DFT results

| Crystal | Symmetry | Case | Functional | Remark | Mean atomic volume [A^3/atom] | experiment |
|---|---|---|---|---|---|---|
| La2CuAl3 | P3m1 | - | SG4 | - | 23 | - |
| wurtzite CdS | - | [11-20] axis strained uniaxially by +2% | vdW-DF-C09 | - | 25 | unstrained CdS (P63mc): volume = 25.12 Å³/atom (diffraction) |
| CsRb2InBr4 | P2/m | - | PET-OMat-S (machine-learned potential) | - | 44 | - |
| KLiCu2Br4 | I222 | - | PET-OMat-S (machine-learned potential) | - | 30 | - |
| CaAgSiGe2 | I4mm | - | r2SCAN | - | 20 | - |
| PbSi5C4Ge2 | P3m1 | - | SevenNet-0 (machine-learned potential) | doubtful: it relaxed to a cell whose proportions differ from the given one's by over 8% | 15 | - |
| Na2CuAsS4 | I-42m | - | MACE-MPA-0 (machine-learned potential) | - | 24 | - |
| Ti4ZrC4 | I4/m | - | HSE06 | - | 12 | - |